According to HSE, franklinite (zinc ferrite) has a formation energy of -1.70 eV/atom. When ZnFe2O4 (Fd-3m) is measured, the formation enthalpy is -1188 kJ/mol (298.15 K, assessed experimental thermochemistry).
At the r²SCAN+rVV10 level, orthorhombic AgMgGaTe₃ (space group C222₁) shows a formation energy of -0.53 eV/atom.
According to r²SCAN, monoclinic ordered Ge₀.₅Si₀.₅S₂ (space group P2₁/c) has a formation energy of -0.58 eV/atom.
At the r²SCAN level, orthorhombic Ba₂La₄CuPtO₁₀ (space group Cmmm) shows a formation energy of -2.89 eV/atom.
At the r²SCAN level, cubic Sc₃ZrN₃ (space group I-43m) shows a formation energy of -1.83 eV/atom.
According to r²SCAN+rVV10, hexagonal CaNi₂Zn₃ (space group P6/mmm) has a formation energy of -0.30 eV/atom.
According to r²SCAN, tetragonal Nb₇IrGa₂₄ (space group P4/mmm) has a formation energy of -0.28 eV/atom.
According to r²SCAN, tetragonal Sr₃LaV₃O₁₀ (space group P4/mmm) has a formation energy of -3.11 eV/atom.
According to r²SCAN, tetragonal TiCo₄Ge₃ (space group P4/mmm) has a formation energy of -0.19 eV/atom.
According to r²SCAN, tetragonal TcBe₃ (space group P4/mmm) (NM calculation) has a formation energy of -0.28 eV/atom.
At the r²SCAN level, rhombohedral CaPb(BO₃)₂ (space group R-3) shows a formation energy of -2.35 eV/atom.
According to HSE, Bi2GaO5 (space group C2/c) has a formation energy of -1.22 eV/atom.
According to r²SCAN+rVV10, monoclinic Na₂PdF₄ (space group P2₁/c) has a formation energy of -2.35 eV/atom.
According to r²SCAN, cubic Pb₂Pa₂O₇ (space group Fd-3m) has a formation energy of -2.87 eV/atom.
At the HSE level, β-bismuth ferrite (space group Pnma) shows a formation energy of -1.39 eV/atom.
At the r²SCAN+rVV10 level, tetragonal LuNbGe (space group P4/nmm) shows a formation energy of -0.74 eV/atom.